When LiMnO<sub>2</sub> (lithium manganese dioxide) in Cm, #8 is calculated with r2SCAN+U+rVV10, the calculated E<sub>gap</sub> is 1.6 eV. We ran HSE06 on MgBe<sub>2</sub>BP<sub>3</sub>O<sub>12</sub> in I-4, #82 and found that its calculated E<sub>gap</sub> is 7.1 eV. When ZrTeI in R-3m, #166 is calculated with r2SCAN+rVV10, the calculated E<sub>gap</sub> is 0.0 eV. When TaCrFe4Ge2 in R-3m is calculated with PBE, the calculated E<sub>gap</sub> is 0.0 eV. We ran r2SCAN on Np<sub>3</sub>Cs<sub>2</sub>O<sub>11</sub> in P4mm, #99 and found that its calculated E<sub>gap</sub> is 0.5 eV. When Rh<sub>2</sub>TlSbO<sub>6</sub> in C2/m, #12 is calculated with HSE06, the calculated E<sub>gap</sub> is 3.2 eV. We ran HSE06 on MgBiO<sub>2</sub>Br in P2<sub>1</sub>/m, #11 and found that its calculated E<sub>gap</sub> is 4.4 eV. In experiments on CdTe2 (Pa-3), the band gap is 1.08 eV (film, indirect gap). We ran HSE06 on CdTe<sub>2</sub> in Pa-3, #205 and found that its calculated E<sub>gap</sub> is 1.1 eV. When TlRbO<sub>2</sub> in R-3m, #166 is calculated with HSE06, the calculated E<sub>gap</sub> is 2.1 eV. We ran HSE06 on BaPtH6 in R-3m, rhombohedral and found that its calculated E<sub>gap</sub> is 3.9 eV. We ran PBE0 on Hg<sub>2</sub>GeF<sub>6</sub> in C2/m, #12 and found that its calculated E<sub>gap</sub> is 4.5 eV. When TaAc<sub>2</sub>LiO<sub>6</sub> in P2<sub>1</sub>/c, #14 is calculated with HSE06, the calculated E<sub>gap</sub> is 5.7 eV. When Ag<sub>3</sub>CsS<sub>2</sub> in P6<sub>3</sub>/mmc, #194 is calculated with HSEsol, the calculated E<sub>gap</sub> is 2.4 eV. We ran r2SCAN0 on CsB<sub>2</sub>F<sub>7</sub> in P2<sub>1</sub>/m, #11 and found that its calculated E<sub>gap</sub> is 11.4 eV. We ran HSEsol on CdCsAs in P-6m2, #187 and found that its calculated E<sub>gap</sub> is 0.5 eV. We ran HSE06 on Pt3BrCl5 in P21 and found that its calculated E<sub>gap</sub> is 2.3 eV. We ran HSE06 on Cs<sub>2</sub>HfF<sub>6</sub> (caesium hexafluorohafnate) in P-3m1, #164 and found that its calculated E<sub>gap</sub> is 9.6 eV. Experiment gives AgCl (Fm-3m) a band gap of 3.2 eV (298 K). We ran HSE06 on rock-salt AgCl in Fm-3m and found that its calculated E<sub>gap</sub> is 2.4 eV. In the lab, IrP2 (P21/c) shows an optical gap of 1.1 eV (arsenopyrite, single crystal, 295 K, contains 0.24 wt% Sn and 0.006 wt% Cu, optical absorption). We ran HSE06 on IrP<sub>2</sub> (iridium diphosphide) in P2<sub>1</sub>/c, #14 and found that its calculated E<sub>gap</sub> is 1.2 eV. When Pb<sub>6</sub>Tl<sub>2</sub>Te<sub>7</sub> in Fm-3m, #225 is calculated with HSE06, the calculated E<sub>gap</sub> is 0.0 eV. We ran r2SCAN on SnCr<sub>3</sub>C in Pm-3m, #221 and found that its calculated E<sub>gap</sub> is 0.0 eV. As measured, SiO2 (phase not stated) has a band gap of 9.0 eV (300 K). When SiO<sub>2</sub> (silicon dioxide) in P-62c, #190 is calculated with PBE, the calculated E<sub>gap</sub> is 5.5 eV. When PdY<sub>2</sub>La in Pnma, #62 is calculated with PBE, the calculated E<sub>gap</sub> is 0.0 eV. We ran r2SCANh on Li<sub>3</sub>As (trilithium arsenide) in Fm-3m, #225 and found that its calculated E<sub>gap</sub> is 2.1 eV.